Calculated properties

| Formula | Symmetry | System | Functional | Average volume per atom [Å^3/atom] | experiment |
|---|---|---|---|---|---|
| Ga2Sc3N5 | I4/mmm | - | r2SCAN | 10.8 | - |
| CrAl | Pm-3m, cubic | - | r2SCAN-L | 14.1 | - |
| ZnCdHg3S2Te3 | Pm | - | MACE-MPA-0 (machine-learned potential) | 31.3 | - |
| RbAgSiCl6 | P312, trigonal | at 4 GPa | HSE06 | 25.0 | - |
| PdPt2NiGe2 | P3m1, trigonal | - | PBEsol | 14.8 | - |
| WTi2IrO8 | Cmm2, orthorhombic | +0.75% uniaxial strain along [001] | PBEsol | 10.7 | - |
| YCuF6 | R-3 | - | SevenNet-l3i5 (machine-learned potential) | 15.5 | - |
| VTi2Si2C5 | P3m1, trigonal | - | AM05 | 11.5 | - |
| CuCN2 | R-3m, rhombohedral | -1.5% uniaxial strain along [0001] | r2SCAN | 10.1 | unstrained CuCN2 (Cmcm): volume 10.86 Å³/atom (diffraction) |
| BaCaSc4O8 | F-43m, cubic | - | rigid-ion Morse (force field) | 14.4 | - |
| HfZn3AlGa2 | P1, triclinic | - | PET-MAD-S 1.6 (machine-learned potential) | 17.8 | - |
| CH3Cl3Sn | Pnma, orthorhombic | - | MACE-MPA-0+D3(BJ) (machine-learned potential) | 20.9 | volume 20.38 Å³/atom (293 K, diffraction) |